According to r2SCAN meta-GGA, IrCoTi6 (space group Pm-3) has a volume of 15.3 Å³/atom.
At the HSE06 hybrid DFT level, GaGeSe (space group R-3m) shows a computed least direct gap of 0.98 eV and a computed band gap with spin-orbit coupling of 0.93 eV.
According to r2SCAN meta-GGA, NbTaTiO4N2 (space group P-1) has a computed band gap of 2.22 eV.
At the r2SCAN+rVV10 level, SnAg2Cu2 (space group P21/m) shows a plasma frequency along a of 6.86 eV, a plasma frequency along b of 7.99 eV, a plasma frequency along c of 6.30 eV and a highest plasma frequency of any direction of 7.99 eV.
At the r2SCAN+U level, CuTlO (space group I-4m2) shows a net moment of 0.00 μB/atom.
At the r2SCAN with independent particles and HSE06's gap, at 589 nm level, TiO2 (titanium dioxide) (space group Pbcn) shows a birefringence at 589 nm, if that lies below the direct gap of 0.108 and a refractive index at 589 nm, if that lies below the direct gap of 2.54.
At the HSE06 hybrid DFT level, CrWO4 (space group P-421m) shows a computed least direct gap of 1.77 eV, a density of 7.93 g/cm³ and an energy above competing phases of 46 meV/atom.
According to HSE06 hybrid DFT, wurtzite gallium phosphide has a computed least direct gap of 2.17 eV. Measurements on GaP (P63mc) find a band gap of 2.19 eV (nanostructure, film, 10 K, photoluminescence excitation).